First-principles data

formula; space group; method; cell volume per atom [Å³ per atom]; observed
orthorhombic silicon(IV) selenide; C222; optB88-vdW; 26.1; SiSe2 (Ibam): volume 28.25 Å³/atom (diffraction)